| crystal | symmetry | case | method | calculated min. direct gap [eV] | experiment |
|---|---|---|---|---|---|
| InGaO3 | R32 | - | GW (G₀W₀@PBE) | 3.281 | InGaO3 (β-Ga2O3 type, C2/m): band gap 3.3 eV (approximate) |
| Ga2SeS | - | two-dimensional structure, +1% in-plane biaxial strain | PBEsol | 1.861 | - |
| WMoO6 | P4cc | (001)-plane biaxial strain: -0.5% | HSE06@PBE | 2.504 | - |
| Ga3PAs2 | P3m1 | uniaxial [1-100] strain of -2% | PBEsol | 0.650 | - |
| Ag2AlGaTe4 | I-4 | - | PBE0@PBE | 1.994 | - |
| GeSiO4 | C2 | at the lattice parameters of SnSiO4 | PBE | 3.778 | - |
| LuInO3 | C2/m | - | HSE06@PBE | 4.282 | - |
| Al4TeSe2S | P3m1 | - | LDA | 1.052 | - |
| MoS2 (moly disulfide) | - | two-dimensional structure | HSE06 | 2.162 | - |
| SnCaHf2O6 | Amm2 | - | vdW-DF | 3.400 | - |
| MgCd2PAs | P3m1 | - | PBE+D3(BJ) | 0.314 | - |
| Ga3Al2P4As | Cm | - | HSE06@PBE | 2.576 | - |
| FeSeS | Pmn21 | -2.4% biaxial strain in the (100) plane | GW (G₀W₀@PBEsol) | 0.989 | - |
| WMo3O12 | Pm | shear strain of +3.6% between the [100] and [001] directions | PBE | 2.280 | - |
| LiScS2 | P3m1 | (0001)-plane biaxial strain: +2%, cell clamped out of plane | LDA | 1.587 | - |
| ZnHgS2 | P-4m2 | uniaxial [100] strain of +1.5% | HSE06 | 1.618 | - |
| BN | P-6m2 | - | HSE06@PBE | 5.831 | BN (hexagonal (layered), P63/mmc): smallest direct gap 6.42 eV (film, 300 K, photocurrent excitation spectroscopy) |
| orthorhombic ZnGeN2 | Pna21 | +4.5% shear strain between [001] and [010] | HSE06@PBE | 3.197 | unstrained ZnGeN2 (Pna21): band gap 3.2 eV |
| LuBiAl2O6 | P4/mmm | at the lattice parameters of LaBiAl2O6 | WC | 2.827 | - |
| NaSbS2 (sodium metathioantimonite) | R-3m | - | HSE06@PBE | 1.787 | NaSbS2 (alloy, Fm-3m): smallest direct gap 2.0 eV (film, optical absorption) |
| InGaSe2 | R3m | +1% biaxial strain in the (0001) plane | HSE06@PBE | 0.690 | - |
| Ca3PbF8 | Cmmm | (001)-plane biaxial strain: -3% | HSE06@PBE | 6.569 | - |
| Y2ScAlN4 | P2/m | - | PBE | 0.281 | - |
| KBa4P3O | I4/mcm | - | HSEsol | 1.986 | - |